Computed values

Hf2PtS4Te2 (P3m1, #156); HSEsol; computed E_g: 0.0 eV
IrAlO4 (I41md, #109), external pressure of 10 GPa; PBEsol; computed E_g: 0.0 eV
MgHgO2 (Pmmn); PBEsol; computed E_g: 0.0 eV
LiMgLa2Ru2Si4 (C222); r2SCAN; computed E_g: 0.0 eV
hcp copper; WC; computed E_g: 0.0 eV; vs observed: Cu (Fm-3m): band gap 0 eV (a metal, no gap)
Ga4C3 (R-3m); HSE06; computed E_g: 1.1 eV
cubic potassium hexabromotellurate, -3% [001] uniaxial strain, lateral dimensions fixed; evGW@r²SCAN; computed E_g: 3.6 eV; vs observed: unstrained K2TeBr6 (P21/c): optical gap 2.17 eV (optical)
CH4P2S (P21212, #18), external pressure of 0.5 GPa; r²SCAN+D3(BJ); computed E_g: 1.1 eV
Hf3Sn2S3Se7 (P3m1, #156); M06-HF; computed E_g: 5.3 eV
Zn2PN3 (Cmc21, #36), (001) in-plane biaxial strain of +2%; HSE06; computed E_g: 3.9 eV; vs observed: Zn2PN3 (Cmc21): optical gap 3.7 eV (at an unstated temperature, by diffuse reflectance spectroscopy, on a powder)
VNbO4 (P-421m, #113); PBEsol; computed E_g: 0.0 eV
NpBr4 (I41/amd); r2SCAN; computed E_g: 0.5 eV
chalcopyrite AGSe (I-42d, #122), under +2.25% shear between [001] and [110]; PBEsol; computed E_g: 0.2 eV; vs observed: unstrained AgGaSe2 (I-42d): band gap 1.83 eV (direct)
Y3NiZn2Al3 (P-62m), -2% uniaxial strain along [0001]; PBEsol; computed E_g: 0.0 eV
LaMoN3 (P21/m, #11), (001) in-plane biaxial strain of +2%; PBEsol0; computed E_g: 3.1 eV
CoNi3Se4 (P-43m, #215); LDA; computed E_g: 0.0 eV
selenium dioxide (Pmc21, #26), external pressure of 4 GPa; rev-vdW-DF2; computed E_g: 3.5 eV
C12H4F4Cl2Se2 (P-1); DSH; computed E_g: 4.0 eV
MgZrCo2 (Fm-3m, #225), (110) in-plane biaxial strain of +3%; r2SCAN; computed E_g: 0.0 eV
Pd8In (I4/mmm, #139); HSE06; computed E_g: 0.0 eV
Hg2SiS4 (I-42m); HSE06; computed E_g: 2.1 eV
MgSnP2O8 (C2/m, #12), (010) in-plane biaxial strain of -1%; r2SCAN; computed E_g: 3.8 eV
PbZnS2O8 (P-3, #147), with the lattice vectors of BaZnS2O8; HSE06; computed E_g: 5.9 eV
HfS2I2 (P-1, #2), with the lattice vectors of HfSe2I2; vdW-DF3-opt1; computed E_g: 1.4 eV
yttrium monoselenide (Fm-3m, #225), with the lattice vectors of YS; HSE06; computed E_g: 0.0 eV; vs observed: unstrained YSe (Fm-3m): band gap 0 eV (a metal, no gap)
AgCd2AlTe4 (I-42m); TPSSh; computed E_g: 1.6 eV
hafnia (Pca21, #29), under +1.12% shear between [010] and [001]; HSE06; computed E_g: 6.1 eV; vs observed: unstrained HfO2 (phase not stated): band gap 5.5 eV (bulk)
iron(II) sulfide (P-6m2, #187), external pressure of 12 GPa; PBEsol (remark: not the ground state); computed E_g: 0.0 eV; vs observed: FeS (phase not stated) at ambient pressure: band gap 0.1 eV
K2MgIBr3 (Immm), at 1.5 GPa; SCAN0; computed E_g: 5.8 eV
Sc6PSb5 (C2/m, #12); PBEsol; computed E_g: 0.0 eV
TaNb3As2P2 (C2), +4.5% biaxial strain in the (001) plane; LDA; computed E_g: 0.0 eV
C12H10Cl2ZnN2O4 (P-1, #2), +3% [100] uniaxial strain, lateral dimensions fixed; r²SCAN+D3(BJ) (remark: doubtful: the cell isn't fully relaxed); computed E_g: 2.8 eV